## orthorhombic Mg₂Zn₃O₅ [Imm2], biaxially strained by -1.5% in the (010) plane
DFT (r2SCAN) results
lattice constant a: 3.180 Å
lattice constant b: 16.32 Å
lattice constant c: 4.489 Å
density: 4.630 g/cm³
mean distance to the nearest neighbour: 1.957 Å
shortest distance from Mg to its first shell of neighbours: 1.947 Å

## trigonal CdHgTe₂ [P3m1], biaxially strained by -1% in the (0001) plane
DFT (LDA) results
remark: without LO-TO splitting
top optical phonon: 155 cm⁻¹

## Pd3Zn3Al2 [Pmm2]
DFT-PBEsol results
theoretical band gap: 0.0 eV

## Sc2AgTiN4 [P-6m2], -0.5% biaxial strain in the (0001) plane
revPBE results
volume: 13 Å³ per atom

## SrCu4As2 [R-3m], -3% biaxial strain in the (0001) plane
DFT-PBEsol results
volume: 16 Å³ per atom
measured: unstrained SrCu4As2 (R-3m): volume = 17.08 Å³/atom (diffraction)

## Ge2Bi2S2Te3 [Cm]
DFT-PBE results
volume: 32 Å³ per atom

## orthorhombic MoSb₂ [Pnnm], biaxially strained by -1.6% in the (001) plane
DFT-PBEsol results
volume: 22 Å³ per atom

## tetragonal TiNbCo₆ [P4/mmm]
MACE-MPA-0 (machine-learned potential) results
volume: 12 Å³ per atom

## cubic SrS (strontium sulfide) [Fm3̄m], with the lattice vectors of SrSe
DFT-PBEsol results
theoretical band gap: 2.6 eV
measured: unstrained SrS (face-centred cubic, Fm-3m): band gap = 4.3 eV

## Pt5PdGe2Si [Amm2]
rev-vdW-DF2 results
density of states within about 0.2 eV of the Fermi level: 0.221 states/eV per atom

## monoclinic SnSi₄C₂Ge₃ [Cm], uniaxial [001] strain of +2%, laterally clamped
DFT-PBE results
density of states within about 0.2 eV of the Fermi level: 0.128 states/eV per atom
energy relative to the unstrained cell: 4.634 meV/atom
uniaxial stress, positive in tension: 4.271 GPa

## orthorhombic AuAgIn₈ [C222]
DFT-PBE results
density: 7.843 g/cm³
mean distance to the nearest neighbour: 2.893 Å
lattice constant a: 6.577 Å
lattice constant b: 12.05 Å
lattice constant c: 6.537 Å
mean distance from the Ag site to its 8 nearest neighbours: 2.911 Å

## rhombohedral BiAlO₃ [R3c]
DFT-PBEsol results
lattice constant a: 5.374 Å
lattice constant c: 13.30 Å
density: 8.505 g/cm³
mean distance to the nearest neighbour: 1.974 Å
shortest distance from Al to its first shell of neighbours: 1.886 Å
longest distance from Al to its first shell of neighbours: 1.971 Å
measured: a = 5.375, c = 13.391 Å (powder), density = 8.201 g/cm³ (perovskite, from unit-cell volume)

## triclinic AgGeF₆ [P1̄]
SevenNet-l3i5 (machine-learned potential) results
remark: without LO-TO splitting
top optical phonon: 581 cm⁻¹

## orthorhombic CoNi₃Si₈ [Cmmm], biaxially strained by +2% in the (001) plane
GFN1-xTB (tight binding) results
energy relative to the unstrained cell: 3.665 meV/atom
mean in-plane stress, positive in tension: 2.096 GPa

## Fe4Ni [I4/mmm]
PET-OMat-S (machine-learned potential) results
energy of formation: 0.0 eV per atom

## rock-salt rubidium bromide [Fm3̄m]
GW (G0W0 from PBE) results
theoretical smallest direct gap: 6.678 eV
measured: band gap = 7.7 eV (single crystal)

## In2Al3NP4 [R3m], at 6 GPa
DFT-PBEsol results
lattice constant a: 3.746 Å
lattice constant c: 46.77 Å
density: 3.931 g/cm³
mean distance to the nearest neighbour: 2.239 Å
shortest distance from Al to its first shell of neighbours: 1.865 Å
longest distance from Al to its first shell of neighbours: 2.314 Å

## orthorhombic Ti₂WRu₃ [Cmmm], uniaxial [100] strain of -0.5%
PET-MAD-S 1.6 (machine-learned potential) results
energy relative to the unstrained cell: 0.232 meV/atom
uniaxial stress, positive in tension: -1.011 GPa

## cubic TaP (tantalum phosphide) [Fm3̄m]
DFT (r2SCAN) results
bulk modulus: 195 GPa
measured: TaP (I41md): bulk modulus = 225 GPa (synchrotron XRD in a diamond anvil cell)

## hexagonal Fe₃SSe₂ [P6₃/mmc]
WC results
net moment: 1.1 μB per atom

## tetragonal LiPZr₂O₆ [P4/mmm]
DFT-PBE results
remark: without LO-TO splitting
top optical phonon: 793 cm⁻¹

## rhombohedral PbSnSe₂ [R3̄m]
MACE-MPA-0 (machine-learned potential) results
volume: 29 Å³ per atom

## tetragonal GaTiTaO₆ [P4₂nm], pressurized to 5 GPa
DFT-PBE results
change in volume: -2.308 %

## tetragonal dimolybdenum nitride, biaxially strained by +2.4% in the (001) plane, cell otherwise fixed
DFT-PBEsol results
density of states within about 0.2 eV of the Fermi level: 0.710 states/eV per atom
energy relative to the unstrained cell: 30.53 meV/atom
mean in-plane stress, positive in tension: 16.40 GPa

## L21 VCo₂Al
BLYP results
net moment: 0.5 μB per atom
measured: saturation moment per atom = 0.412 μB (L2_1/B2, partial B2 disorder)

## HfC [P3m1]
HSE06@PBE results
theoretical band gap: 1.3 eV

## cubic Ba₂RuTaO₆ [Fm3̄m]
vdW-DF-C09 results
net moment: 0.1 μB per atom

## monoclinic Sr₂TiSnO₆ [C2/m]
DFT-PBE results
volume: 13 Å³ per atom

## ScVTe10, sheet, -0.8% biaxial strain in its plane
PET-OMat-S (machine-learned potential) results
energy relative to the unstrained cell: 1.034 meV/atom
mean in-plane stress, positive in tension: -0.473 N/m

## rhombohedral AlInC₃N₆ [R3c]
DFT (r2SCAN) results
volume: 12 Å³ per atom

## RuFeSe4 [P2/m]
MACE-MPA-0 (machine-learned potential) results
bulk modulus: 114 GPa